Simulation summary

When gallium aluminum nitride (Ga3Al4N7) in #166 is calculated with HSE06 hybrid DFT, the calculated largest eigenvalue gap in the neighborhood of the Fermi level is 4.029 eV and the calculated HOMO-LUMO energy gap ΔEHL is 4.029 eV.

We ran mTASK on Ga6P2As3Sb in #25 and found that its calculated largest eigenvalue gap in the neighborhood of the Fermi level is 1.178 eV and its calculated HOMO-LUMO energy gap ΔEHL is 1.178 eV.

When a gallium substitutional on niobium (GaNb) in wolframite-type ScNbO4 (1 in 4) is calculated with DD-r2SCANH, the calculated largest eigenvalue gap in the neighborhood of the Fermi level is 2.520 eV, the calculated HOMO-LUMO energy gap ΔEHL is 2.451 eV, the net spin magnetic moment per cell is 2 μ_B and the largest on-site spin moment is 0.736 μ_B. In the lab, undoped ScNbO4 (monoclinic wolframite-type, P2/c) shows a band gap of 4.8 eV (powder, UV-vis diffuse reflectance).

We ran HSE06 hybrid DFT on MgCdO2 in I-42d and found that its calculated largest eigenvalue gap in the neighborhood of the Fermi level is 2.654 eV and its calculated HOMO-LUMO energy gap ΔEHL is 2.654 eV.